Simulation summary

formula & symmetry & system & experimental value & theory & remark & result \\
\hline
Al₂Cu₂NiPtTi₂ & P4̄m2, tetragonal & Al_Ni[0] center, 32-atom supercell & - & r2SCAN & - & near-Fermi-level density of states (DOS, window half-width ≈ 0.4 eV) 0.404 states/eV per atom \\
Ru₄Os₅As₆ & R3, rhombohedral & - & - & LDA & doubtful: it includes the strain energy of another functional's geometry & mixing energy relative to Ru₃As₂ and Os₃As₂ in the P3̄m1 structure 1.127 meV per atom \\
In₂NbTa₂Se₆ & R32, rhombohedral & - & - & r2SCAN & - & a 6.055 Å; c-axis length 24.87 Å; calculated density 7.307 g/cm^3; average nearest-neighbor distance 2.710 Å; shortest nearest-neighbor distance 2.598 Å \\
Cu₃NiPt (010) & Imm2, orthorhombic & 7.0 Å thick film & - & r2SCAN+rVV10 & - & near-Fermi-level density of states (DOS, window half-width ≈ 0.2 eV) 0.815 states/eV per atom \\
BiTeO₄ & P1, triclinic & I_Te center (3-fold site), site fraction 1/8 & - & HSE06 & doubtful & total spin magnetic moment of the cell 0.000 μ_B; largest atomic spin magnetic moment 0.000 μ_B \\
ordered Sn₀.₁₂₅Ge₀.₂₅Si₀.₆₂₅ & P4̄2m, tetragonal & - & - & PET-OMAD-S (machine-learned potential) & - & VRH shear modulus G 41.66 GPa; VRH Young's modulus 105.2 GPa; c11 113.3 GPa; c12 53.08 GPa; c13 54.99 GPa; c33 114.0 GPa \\
CaI2 & - & sheet & - & HISS & - & ionization potential 7.83 eV \\
Ag₈Ir & I4/mmm, tetragonal & Va_Ag[0] center (next to 11 Ag and 1 Ir), Ir-rich limit, 27-atom supercell & - & r2SCAN & - & energy of formation 1.26 eV \\
Ga₂CdGeO₆ & C2/c, monoclinic & - & - & MACE-MPA-0+D3(BJ) (machine-learned potential) & - & frequency of the lowest Γ-point optical mode (negative values denote imaginary frequencies) 35.70 cm⁻¹ \\
MoKPO₅Cl & P4/nmm, tetragonal & Si_P center, site fraction 1/4 & - & r2SCAN & doubtful: the result may have an error that comes from the set-up or the analysis & largest atomic spin magnetic moment 0.387 μ_B \\
CuInTe₂ (copper indium telluride) & Pmn2₁, orthorhombic & Cd_Cu center, site fraction 1/8 & undoped CuInTe2 (I-42d): band gap = 1.06 eV & HSE06 & - & calculated largest gap near E_F 0.317 eV; calculated ε(lowest unoccupied) − ε(highest occupied) 0.000 eV \\
cubic rhenium trioxide & - & Br_O center, site fraction 1/24 & - & PBEsol & - & near-Fermi-level density of states (DOS, window half-width ≈ 0.4 eV) 0.254 states/eV per atom \\
Zn₇Pt & Fm3̄m, cubic & - & - & OFR2 & - & near-Fermi-level density of states (DOS, window half-width ≈ 0.4 eV) 0.250 states/eV per atom \\
Ge₂Si & P31m, trigonal & Mn_Si center, site fraction 1/12 & - & HSE12s & doubtful & total spin magnetic moment of the cell 3 μ_B \\
PbMgSe₂ & R3m, rhombohedral & - & - & HSE06 & - & a 4.033 Å; c-axis length 21.20 Å; calculated density 6.498 g/cm^3; average nearest-neighbor distance 2.836 Å; shortest nearest-neighbor distance 2.731 Å \\
Ni₂PtCo₃ & I4₁/amd, tetragonal & - & - & SOGGA & doubtful: it includes the strain energy of another functional's geometry & heat of formation -0.03 eV atom⁻¹ \\
L21 AlPd₂Ti & - & - & - & r2SCAN+D3(BJ)-ATM+SOC & - & near-Fermi-level density of states (DOS, window half-width ≈ 0.4 eV) 0.702 states/eV per atom \\
ScGe (scandium monogermanide) & Pnma, orthorhombic & - & - & TASK & - & near-Fermi-level density of states (DOS, window half-width ≈ 0.4 eV) 0.405 states/eV per atom \\
InSeO3F & P21/m & (010) surface, 10.2 Å film & - & SevenNet-0 (machine-learned potential) & - & surface energy σ 0.23 J m-2 \\
Al₂In₃NP₄ (010) & Cm, monoclinic & 5.9 Å thick film & - & HSE12+SOC & doubtful: it includes the strain energy of another functional's geometry & surface energy σ 0.88 J m-2 \\
La2YCu3O6 & C2/m & (110) surface, 10.8 Å film & - & r2SCAN & - & ionization potential 3.93 eV \\
LaPd4ZnAl2 & R-3m & neutral La-on-Al antisite, 32-atom cell & - & PBEsol & - & near-Fermi-level density of states (DOS, window half-width ≈ 0.4 eV) 0.461 states/eV per atom \\
ZnNi₄O₅ & - & (001)-oriented film, around 7 Å thick, {110} surface in the parent cubic setting, substitutional Mn on the outermost Ni sites & - & r2SCAN & - & electron affinity (EA) 3.68 eV \\
Sn₂RhLa (001) & Cmcm, orthorhombic & 6.9 Å thick film & - & PBEsol & - & WF 4.04 eV \\
CdCu₂Ca₅ & Fmmm, orthorhombic & Na_Ca center (9-fold site), site fraction 1/20 & - & PBEsol & - & substitutional energy 0.62 eV \\
Bi₄Y₃Ca & P2/c, monoclinic & - & - & HSE06 & - & near-Fermi-level density of states (DOS, window half-width ≈ 0.4 eV) 0.339 states/eV per atom \\
ordered Ga₀.₂Al₀.₈P₀.₄As₀.₆ & R3m, rhombohedral & - & - & PBEsol & - & volume per atom 21.9 Å³ per atom \\
Al₂Co₂Ti & R3m, rhombohedral & - & - & EAM (force field) & doubtful: it relaxed to a cell whose proportions differ from the given one's by over 8% & VRH shear modulus G 45.15 GPa; VRH Young's modulus 118.8 GPa; c11 184.8 GPa; c12 79.74 GPa; c13 63.46 GPa; c33 183.1 GPa \\
NaAuO₂ (sodium aurate) & Cmcm, orthorhombic & Ni_Au center, site fraction 1/8 & - & r2SCAN & - & a 3.545 Å; b 11.20 Å; c-axis length 5.816 Å; average distance from the dopant site to its 4 nearest neighbors 1.826 Å; per-atom volume change ΔV/V_0 -1.631 % \\
Ti3SiCN & P-3m1 & Ge substituting for C, 1 in 8 & - & r2SCAN & - & a 3.057 Å; c-axis length 17.73 Å; average distance from the dopant site to its 6 nearest neighbors 2.318 Å; per-atom volume change ΔV/V_0 2.678 % \\
FeVTi₂ & P4/mmm, tetragonal & Ta_V center, site fraction 1/8 & - & HSE06 & - & substitutional energy -0.15 eV \\
SrMg2AuGa & I4mm & (100) surface, 6.6 Å film & - & TM & - & near-Fermi-level density of states (DOS, window half-width ≈ 0.2 eV) 0.642 states/eV per atom \\